Computed values

Q: What does PBE+U give for AgCoMnF6 in P321?
A: The volume per atom is 13.2 A^3/atom.

Task: estimate the WC result for RbLaS2 in R-3m (+2% biaxial strain in the (0001) plane, other dimensions held).
Answer: lowest zone-centre optic mode frequency (negative when imaginary) 63.31 cm⁻¹

Task: estimate the r2SCAN result for delta-TiCu.
Answer: lowest zone-centre optic mode frequency (negative when imaginary) 201.5 cm⁻¹

Task: estimate the r2SCAN result for NiAs-type aluminum monophosphide (-0.5% biaxial strain in the (0001) plane).
Answer: volume per atom 15.9 A^3/atom

Task: estimate the PBE result for InCuO in Aem2 (-1% uniaxial strain along [100]).
Answer: volume per atom 17.8 A^3/atom

Q: What does MACE-MPA-0 (machine-learned potential) give for Hf3Ti2O10 in I4/mmm?
A: The lowest zone-centre optic mode frequency (negative when imaginary) is -125.4 cm⁻¹.

Q: What does PBE give for VCo2Pb in Fm-3m?
A: The average DOS within approximately ±0.2 eV of the Fermi level is 0.986 states/eV per atom, the average Fermi velocity is 1.470 10⁵ m/s, the spin polarisation of the electronic states near the Fermi level is 90.35 % and the maximum atom-resolved spin moment is 1.023 μB.

Task: estimate the LAK result for Al2Sc2InGa2N7 in Imm2 (remark: doubtful: it includes the strain energy of another functional's geometry).
Answer: formation energy from the elements -0.88 eV/atom

Q: What does PBEsol0 give for HfSnO4 in Pmma?
A: The calculated energy band gap is 5.37 eV.

Task: estimate the PW91 result for ordered Mn3Sn0.5Ge0.5C in P4/mmm.
Answer: total magnetic moment per atom 0.59 μB/atom
In experiments on Mn3Sn0.5Ge0.5C (alloy, Pm-3m), the saturation moment per atom is 0.144 μB (1.8 K, isothermal magnetization M(H)).

Task: estimate the MACE-MPA-0 (machine-learned potential) result for TiMoRh3Co3 in P-4m2.
Answer: elastic tensor component C44 138.3 GPa, Hill-averaged Poisson ratio 0.286, longitudinal acoustic velocity (polycrystalline average) 6.266 km s⁻¹, shear sound speed (polycrystalline) 3.428 km s⁻¹ and θ_D from elastic constants 481.4 K

Q: What does PET-OMat-S (machine-learned potential) give for CuFeSe2 in P3m1 (+1.5% biaxial strain in the (0001) plane)?
A: The volume per atom is 21.8 A^3/atom.
As measured, unstrained CuFeSe2 (P-42c) has a volume of 21.12 Å³/atom (diffraction).

Task: estimate the PBEsol result for Hf3CoRu2B3 in Amm2 (+2% biaxial strain in the (100) plane, other dimensions held) (remark: doubtful: the average over energy may be far from the value at the Fermi level itself, and can even change the other way).
Answer: average DOS within approximately ±0.2 eV of the Fermi level 0.248 states/eV per atom

Q: What does LDA give for willemite-II Si3N4 in I-43d (remark: doubtful)?
A: The orientationally averaged effective hole mass (harmonic average) is 1.280 m_e.

Task: estimate the PBE+U result for CaFe2B2O6 in I4/mcm.
Answer: maximum atom-resolved spin moment 3.740 μB

Task: estimate the HSE06@PBE result for TlCl (thallium monochloride) in Fm-3m (+1.5% uniaxial strain along [001]).
Answer: calculated energy band gap 3.32 eV
Measurements on unstrained TlCl (CsCl structure, Pm-3m) find a band gap of 3.25 eV (4.2 K, indirect, X6+ to R6-).

Task: estimate the PBE result for BaMg2Bi2 in P-3m1 (-3% biaxial strain in the (0001) plane).
Answer: ε_⊥ (normal to the (0001) plane) 1.912 %

Q: What does mBJ give for ordered Hf0.75Zr0.25O2 in I-42m (-3% uniaxial strain along [001])?
A: The calculated minimum direct band gap is 5.543 eV.

Q: What does PBE give for Heusler Ni2MnIn?
A: The lowest zone-centre optic mode frequency (negative when imaginary) is 146.9 cm⁻¹.

Task: estimate the optB88-vdW result for InAl2N2As in P3m1.
Answer: formation energy from the elements -0.46 eV/atom

Q: What does PET-OMAD-S+D3(BJ) (machine-learned potential) give for ordered Hf0.5Zr0.5SnS4 in P3m1 (+1.6% biaxial strain in the (0001) plane, other dimensions held)?
A: The strain energy per atom is 5.384 meV atom⁻¹ and the direction-averaged in-plane stress σ_ip (positive for tension) is 2.540 GPa.

Q: What does optB88-vdW give for ordered In2.5Al0.5As2N in Pmm2?
A: The volume per atom is 23.4 A^3/atom.

Q: What does PBE give for Ag2PdO2 in Immm (at 8 GPa)?
A: The length of lattice vector a is 2.964 Å, the unit-cell edge length b is 4.533 Å, the cell length c is 9.775 Å, the mass per unit volume is 8.955 g/cm³, the ⟨d_NN⟩ is 2.134 Å and the shortest bond length from Pd to its first coordination sphere is 2.046 Å.
When Ag2PdO2 (Immm) is measured, a = 3.008 Å (X-ray powder diffraction, on the paper's own axes).

Task: estimate the LDA result for ordered In0.875Ga0.125As in Pm (-1.5% biaxial strain in the (001) plane).
Answer: length of lattice vector a 7.219 Å, unit-cell edge length b 4.169 Å, cell length c 14.16 Å, mass per unit volume 5.823 g/cm³, ⟨d_NN⟩ 2.548 Å and shortest bond length from In to its first coordination sphere 2.572 Å

Q: What does rVV10 give for cubic tungstia (+1.5% biaxial strain in the (110) plane)?
A: The calculated energy band gap is 0.58 eV.
Experimentally, unstrained WO3 (phase not stated) has a band gap of 2.8 eV (indirect, approximate).

Task: estimate the PET-OMat-S (machine-learned potential) result for omega-elemental tantalum (remark: without LO-TO splitting).
Answer: highest optical phonon frequency at Γ 145 cm⁻¹

Q: What does rev-vdW-DF2 give for NiO in P4/nmm (on the lattice of SnO)?
A: The total magnetic moment per atom is 0.57 μB/atom.

Q: What does mBJ give for ordered AlP0.2As0.4Sb0.4 in Cm?
A: The calculated energy band gap is 1.54 eV.

Task: estimate the PBEsol result for Ta3VC4 in Cmmm.
Answer: volume per atom 10.5 A^3/atom

Q: What does PET-MAD-S 1.6 (machine-learned potential) give for ZrNiAl in P-62m (+1% biaxial strain in the (11-20) plane)?
A: The strain energy per atom is 1.960 meV atom⁻¹ and the direction-averaged in-plane stress σ_ip (positive for tension) is 1.989 GPa.

Q: What does LDA give for HfWO4 in Cmmm (remark: doubtful: it includes the strain energy of another functional's geometry)?
A: The formation energy from the elements is -2.86 eV/atom.

Q: What does PBE give for DyMn2CuAl2 in Pmma?
A: The length of lattice vector a is 7.794 Å, the unit-cell edge length b is 3.991 Å and the cell length c is 6.612 Å.